{"compound": "Ti4IrAu", "space_group": "P4/mmm", "method": "DFT (r2SCAN)", "remark": "doubtful: the average over energy may be far from the value at the Fermi level itself, and can even change the other way", "DOS within ~0.2 eV of EF [states/eV per atom]": 0.452}
{"compound": "LuNbGe4", "space_group": "Amm2", "method": "DFT-PBEsol", "remark": "doubtful: it relaxed to a cell whose proportions differ from the given one's by over 8%", "DOS within ~0.2 eV of EF [states/eV per atom]": 0.280, "isotropic shear modulus μ (Hill approximation) [GPa]": 71.95, "E_VRH [GPa]": 176.8, "Hill-averaged Poisson ratio": 0.229, "aggregate compressional wave velocity VP [km/s]": 4.828, "polycrystalline transverse sound velocity [km/s]": 2.863}
{"compound": "SrCuGaN", "space_group": "P4/nmm", "method": "SCAN", "remark": "doubtful", "DOS within ~0.2 eV of EF [states/eV per atom]": 0.281}
{"compound": "HfZrVN2", "space_group": "R3m", "system": "lattice fixed to that of HfZrNbN2", "method": "DFT (r2SCAN)", "DOS within ~0.2 eV of EF [states/eV per atom]": 0.506, "direction-averaged Drude plasma frequency [eV]": 4.060, "free-carrier plasma energy in the ab plane [eV]": 3.362, "ħω_p,c [eV]": 5.182, "direction-averaged ρλ [10⁻¹⁶ Ω m²]": 13.55, "resistivity–mean free path product in the basal plane [10⁻¹⁶ Ω m²]": 18.06}
{"compound": "AlB2-type yttrium disilicide", "system": "uniaxial ε_[1-100] = +3.6%, ε⊥ = 0", "method": "DFT (LDA)", "DOS within ~0.2 eV of EF [states/eV per atom]": 0.571, "average vF [10⁵ m/s]": 6.749, "uniaxial stress (+ tensile, − compressive) [GPa]": 3.551}
{"compound": "MgPd2Ga", "space_group": "Fm-3m", "method": "DFT (LDA)", "DOS within ~0.2 eV of EF [states/eV per atom]": 0.388, "average vF [10⁵ m/s]": 8.665, "isotropic shear modulus μ (Hill approximation) [GPa]": 30.71, "E_VRH [GPa]": 86.35, "elastic constant C11 [GPa]": 160.0, "elastic constant C12 [GPa]": 149.1}
{"compound": "Ta4WMoCu2", "space_group": "Amm2", "method": "DFT (r2SCAN)", "DOS within ~0.2 eV of EF [states/eV per atom]": 0.728}
{"compound": "TiCu4Al", "space_group": "Cmmm", "method": "optB88-vdW", "DOS within ~0.2 eV of EF [states/eV per atom]": 0.322}
{"compound": "Au3AgZn2", "space_group": "P4/mmm", "system": "on the lattice of Au3AgCu2", "method": "hybrid DFT (HSE06)", "DOS within ~0.2 eV of EF [states/eV per atom]": 0.252}
{"compound": "Nb2C", "space_group": "Pnnm", "method": "DFT-PBEsol", "DOS within ~0.2 eV of EF [states/eV per atom]": 0.458, "direction-averaged Drude plasma frequency [eV]": 4.081, "direction-averaged ρλ [10⁻¹⁶ Ω m²]": 13.48, "energy relative to the P-3m1 phase [meV atom⁻¹]": -13.30}
{"compound": "MgPt2In", "space_group": "I4/mmm", "method": "DFT (r2SCAN)", "DOS within ~0.2 eV of EF [states/eV per atom]": 0.229, "average vF [10⁵ m/s]": 10.80, "direction-averaged Drude plasma frequency [eV]": 6.962, "free-carrier plasma energy in the ab plane [eV]": 5.595, "ħω_p,c [eV]": 9.100, "direction-averaged ρλ [10⁻¹⁶ Ω m²]": 12.34}
{"compound": "HfNb2Si2C5", "space_group": "R3m", "method": "HISS", "DOS within ~0.2 eV of EF [states/eV per atom]": 0.261}
{"compound": "HfTi2InB", "space_group": "P4/mmm", "method": "TM", "DOS within ~0.2 eV of EF [states/eV per atom]": 0.645}
{"compound": "Ta2W2CN3", "space_group": "Pm", "method": "hybrid DFT (HSE06)", "DOS within ~0.2 eV of EF [states/eV per atom]": 0.207}
{"compound": "LaAuSb", "space_group": "P63mc", "method": "N12", "remark": "doubtful: it relaxed to a cell whose proportions differ from the given one's by over 8%", "DOS within ~0.2 eV of EF [states/eV per atom]": 0.852}
{"compound": "alpha-tungsten diphosphide", "system": "uniaxially strained by -1.5% along [100]", "method": "DFT (r2SCAN)", "DOS within ~0.2 eV of EF [states/eV per atom]": 0.263, "energy difference ΔE with respect to the unstrained lattice [meV atom⁻¹]": 4.184, "uniaxial stress (+ tensile, − compressive) [GPa]": -6.167}
{"compound": "AuBiOTe", "space_group": "Cmme", "system": "at 3 GPa", "method": "PBEsol+D3(BJ)", "DOS within ~0.2 eV of EF [states/eV per atom]": 0.027}
{"compound": "NbAuLi", "space_group": "Cmme", "system": "at 3 GPa", "method": "WC", "DOS within ~0.2 eV of EF [states/eV per atom]": 0.486}
{"compound": "Al3N2P", "space_group": "P3m1", "method": "hybrid DFT (HSE06)", "DOS within ~0.2 eV of EF [states/eV per atom]": 0.046, "isotropic shear modulus μ (Hill approximation) [GPa]": 76.39, "E_VRH [GPa]": 194.3, "elastic constant C11 [GPa]": 248.0, "elastic constant C12 [GPa]": 71.46, "elastic constant C13 [GPa]": 76.63}
{"compound": "Heusler MnCo2Ti", "space_group": "Fm-3m", "method": "revTPSS", "DOS within ~0.2 eV of EF [states/eV per atom]": 0.491, "average vF [10⁵ m/s]": 3.144, "spin polarization near EF [%]": 67.42, "maximum spin magnetic moment on a single atom [Bohr magnetons]": 3.141}
{"compound": "PtAuCuZn", "space_group": "Pmmm", "method": "DFT (LDA)", "DOS within ~0.2 eV of EF [states/eV per atom]": 0.173, "average vF [10⁵ m/s]": 8.148}
{"compound": "IrGaAl2", "space_group": "Cmcm", "method": "DFT-PBEsol", "DOS within ~0.2 eV of EF [states/eV per atom]": 0.264, "isotropic shear modulus μ (Hill approximation) [GPa]": 73.83, "E_VRH [GPa]": 188.2, "Hill-averaged Poisson ratio": 0.275, "aggregate compressional wave velocity VP [km/s]": 5.240, "polycrystalline transverse sound velocity [km/s]": 2.921}
{"compound": "Heusler TaCo2Al", "method": "PBEsol+SOC", "DOS within ~0.2 eV of EF [states/eV per atom]": 0.464, "maximum spin magnetic moment on a single atom [Bohr magnetons]": 0.971, "largest magnitude of the atomic orbital moment μL [Bohr magnetons]": 0.055, "experiment": "ordered moment 0.75 μB (for Co)"}
{"compound": "ScRh2NiB", "space_group": "P4/mmm", "system": "+1.5% (110) biaxial strain", "method": "TPSS", "DOS within ~0.2 eV of EF [states/eV per atom]": 0.062}